Computed values

Re1 S1 Te1 in F-43m, cubic, (001)-oriented surface, 15.0 Å thick film | SevenNet-l3i5+D3(BJ) (machine-learned potential) | surface energy per unit area: 0.82 J/m²
La3Sc2InN6 (lanthanum scandium indium nitride) in P3m1, trigonal, neutral N vacancy (site 6 of 6), 36 atoms/cell | GGA-PBE | maximum atom-resolved spin moment: 0.054 Bohr magnetons
Y2Al3As2 (yttrium aluminum arsenide), (001)-oriented film, approximately 14 Å thick, indexed in the unit cell of the ordered structure | GGA-PBEsol | a: 3.809 angstrom | unit cell dimension b: 10.35 angstrom | mean NN distance: 2.727 angstrom | thickness d from the bottommost to the topmost atom: 12.16 angstrom
Ba2N (barium nitride) in R-3m, rhombohedral, (10-11)-oriented surface, 6.7 Å thick film | AM05 | work function: 0.07 eV
B31 NiSi | GGA-PBEsol (remark: doubtful: it includes the strain energy of another functional's geometry) | ΔHf: -0.58 eV per atom [observed: formation enthalpy -20.5 kcal/mol (298 K, listed as formation energy)]
γ′-Ni3Al | SevenNet-l3i5 (machine-learned potential) | ΔHf: -0.46 eV per atom [observed: formation enthalpy -153 kJ/mol (298 K, Knudsen effusion mass spectrometry)]
ferroelectric LiTaO3 in R3c, neutral O vacancy, 40-atom cell, from the pure elements | r²SCAN | formation enthalpy: 6.92 eV
Ag in Fm-3m, cubic | LAK | density of electronic states g(E) within roughly 0.4 eV on either side of the Fermi level: 0.285 states/eV per atom | orientationally averaged unscreened plasma frequency: 9.264 eV | (ρλ)_avg over directions: 8.636 10⁻¹⁶ Ω m² [observed: plasma energy 9.01 eV]
TiAl2 in Cmmm, (010) surface, 6.1 Å film | r²SCAN | work function: 4.30 eV
WMoO6 (tungsten molybdenum oxide) in Pmn21, orthorhombic | GGA-PBE | hole eff. mass (directional harmonic avg.): 1.824 m_e
Hf4N3 (hafnium nitride) in I4/mmm, tetragonal, (100)-oriented surface, 6.8 Å thick film | GGA-PBEsol | density of electronic states g(E) within roughly 0.2 eV on either side of the Fermi level: 0.508 states/eV per atom
C2 Nb4 P1 S1 in P-6m2, hexagonal | GGA-PBE | elastic constant C33: 337.8 GPa | elastic constant C44: 138.9 GPa
WMoTe4 (tungsten molybdenum telluride) in Pm, monoclinic | rVV10 | a: 6.391 angstrom | unit cell dimension b: 3.557 angstrom | unit-cell parameter c: 14.22 angstrom
As2 Ga5 P2 Sb1 in Cm, monoclinic, (010)-oriented surface, 4.0 Å thick film | PBE0@PBE | ionisation energy: 5.98 eV
intermetallic MgNi2Ga in Fm-3m, cubic, In incorporated on the Mg sublattice, 1 in every 8 substituted | SevenNet-l3i5 (machine-learned potential) | substitution energy E_sub: 0.55 eV
D03 Ta3W in Fm-3m | GGA-PBE | cell volume per atom: 17.6 Å³/atom
YScN2 in P4/nmm, (100) surface, 8.4 Å film | HSE06 | calculated electronic band gap: 0.78 eV
Cr1 P1 S4 in C2/m, monoclinic | LDA | maximum atom-resolved spin moment: 3.143 Bohr magnetons [observed: ordered moment 2.8 μB (for Cr, give or take 0.1, at 3 K, by neutron diffraction, on a powder)]
wurtzite AlP in P63mc, hexagonal, (10-10)-oriented surface, 10.0 Å thick film | GLLB-SC | calculated electronic band gap: 3.22 eV [observed: bulk AlP (zincblende, F-43m): band gap 2.45 eV (298 K, indirect)]
HfNbN2 (hafnium niobium nitride) in C2/m, monoclinic, (010)-oriented surface, 7.7 Å thick film | GGA-PBE | mean NN distance: 2.126 angstrom | film thickness t from the outermost nuclear positions: 6.116 angstrom | shortest interatomic contact: 1.984 angstrom
Sr2ZnN2 (strontium zinc nitride) in I4/mmm, tetragonal | GGA-PBEsol (remark: doubtful) | hole eff. mass (directional harmonic avg.): 0.740 m_e
MgCdZn4O6 in P3m1, neutral Zn vacancy (site 1 of 4), 36-atom cell | GGA-PBE (remark: doubtful: the moment doesn't fit the electron count, so bands are partly filled on this k-mesh) | total spin moment per cell: 1.747 Bohr magnetons | maximum atom-resolved spin moment: 0.302 Bohr magnetons
C1 Ge1 O8 Si1 Sn1 in Imm2, orthorhombic | GGA-PBE | hole eff. mass (directional harmonic avg.): 2.868 m_e
SnPtS4 in P2/m, sheet, 1 layer | HSE06@PBE | calculated minimum direct band gap: 2.572 eV